First-principles data

r²SCAN+D3(BJ)-ATM run on B2 MgSc, neutral Sc-on-Mg antisite, 32-atom cell, Mg-rich finished: defect formation energy = 0.66 eV
DFT (LDA) run on SnSSe (Cm), two-dimensional structure, 2 layers finished: calculated E_gap = 0.75 eV; vs experimental value: SnSSe (alloy, P-3m1): band gap = 1.59 eV (nanostructure, diffuse reflectance)
DFT-PBE run on Ba4Pd8PN3Sb4 (I4mm) finished: density of states within about 0.4 eV of the Fermi energy = 0.621 states/eV per atom
PBEsol0 run on Al5P2As3 (R3m) finished: calculated largest Eg near the Fermi energy = 2.624 eV, calculated HOMO-LUMO gap = 2.624 eV
DFT (r2SCAN) run on TaSi2 (P3112), Zr substituting for Ta, 1 in 9 finished: lattice parameter a = 4.805 angstrom, c = 6.591 angstrom, mean dopant–neighbour distance over the 10 closest atoms = 2.741 angstrom, relative variation of the volume per atom = 1.431 %
DFT (r2SCAN) run on (111)-oriented CuNi3 surface (Pm-3m), 8.1 Å film (remark: doubtful) finished: E_vac − EF = 4.99 eV
DFT (LDA) run on Ge3Si3N8 (Pm), Al substituting for Si (site 2 of 3), 1 in 6 finished: lattice parameter a = 7.813 angstrom, b-axis lattice constant = 2.992 angstrom, c = 7.879 angstrom, mean dopant–neighbour distance over the 4 closest atoms = 1.819 angstrom, relative variation of the volume per atom = 1.667 %
hybrid DFT (HSE06) run on Mo2SeS3, sheet finished: calculated E_gap = 2.36 eV
DFT (r2SCAN) run on Y2In2Al3GaO12 (R3) finished: hole conductivity effective mass (directional harmonic mean) = 1.752 mₑ
PET-OMAD-S+D3(BJ) (machine-learned potential) run on Cd3Se2S (Cc) finished: formation energy = -0.54 eV per atom
DFT-PBE run on (100)-oriented NaBiSSe surface (Pmn21), 8.4 Å film finished: mean nearest-neighbour (NN) spacing = 2.810 angstrom, geometric slab thickness excluding atomic radii = 6.689 angstrom, minimum distance between any two atoms = 2.694 angstrom
DFT-PBEsol run on GaAlO3 (R3c), (11-20) surface, 4.9 Å film finished: ionization potential (IP) = 6.84 eV